Simulation summary

We ran WC on MgO (Pm3̄m, no. 221) (under 16 GPa) and found that its average volume per atom is 8.4 Å³/atom. In experiments on MgO (Fm-3m) at ambient pressure, the volume is 9.35 Å³/atom (300 K, diffraction).
When BiInK₂I₆ (R3, no. 146) is calculated with DFT (r2SCAN), the direction-averaged hole mass m_h (harmonic mean) is 0.235 m_0.
We ran DFT (r2SCAN) on BaSbO3 (C2/m) (+2.25% uniaxial strain along [001], other dimensions held) and found that its strain energy is 4.902 meV/atom and its uniaxial stress (+ tensile, − compressive) is 4.870 GPa.
When Pb5ZnSe6 (C2/m) (+1% uniaxial strain along [001]) is calculated with DFT (r2SCAN), the direction-averaged hole mass m_h (harmonic mean) is 0.318 m_0, the strain energy is 0.408 meV/atom and the uniaxial stress (+ tensile, − compressive) is 0.499 GPa.
When GaNi₂Y (P6₃/mmc, no. 194) (-4.5% equibiaxial strain in (0001), other strain components zero) is calculated with PET-OMat-S (machine-learned potential), the strain energy is 66.32 meV/atom and the mean in-plane normal stress in the tension-positive convention is -15.92 GPa.
We ran GAM on Sn₂Y (I4₁/amd, no. 141) (remark: doubtful: it relaxed to a cell whose proportions differ from the given one's by over 8%) and found that its ΔE_f is -0.09 eV atom⁻¹. Experimentally, Sn2Y (Cmcm) has a formation enthalpy of -195 kJ/mol (give or take 0.043, at room temperature, by calorimetry).
When L21 Fe₂TiGe is calculated with hybrid DFT (HSE06), the ΔE_f is -0.09 eV atom⁻¹.
When Cu2CoCl4 (I-42m) is calculated with mTASK, the largest single-site spin moment (m_max) is 2.644 μ_B.
When CS14 (R-3m) is calculated with HSE06+D3 (remark: without LO-TO splitting), the highest phonon wavenumber at q = 0 (without LO–TO splitting) is 1569 1/cm.
We ran DFT (r2SCAN) on Li₆H₂ClF₃ (Cm, no. 8) and found that its ΔE_f is -1.99 eV atom⁻¹.
We ran TASK on CrZr₄N₅ (R3̄m, no. 166) (uniaxially strained by +2.4% along [0001]) and found that its D(E) averaged from about 0.2 eV below to about 0.2 eV above E_F is 0.305 states/eV per atom, its spin polarisation in the vicinity of the Fermi level is -3.53 % and its largest single-site spin moment (m_max) is 2.819 μ_B.
When Co2Pt2Ni3 (Cmmm) is calculated with MACE-MPA-0 (machine-learned potential), the average volume per atom is 12.6 Å³/atom.
We ran hybrid DFT (HSE06) on Al₂CuO₄ spinel and found that its magnetization M is 0.14 μ_B/atom.
We ran TM on Ti4Ru5Al (P4/mmm) (remark: doubtful: it includes the strain energy of another functional's geometry) and found that its ΔE_f is -0.77 eV atom⁻¹.
We ran DFT (PBEsol) on PtIr3Ge2 (P-6m2) and found that its average volume per atom is 14.4 Å³/atom.
When Ti₄O₅ (I4/m, no. 87) (-1% equibiaxial strain in (001)) is calculated with hybrid DFT (HSE06), the theoretical energy gap is 0.00 eV.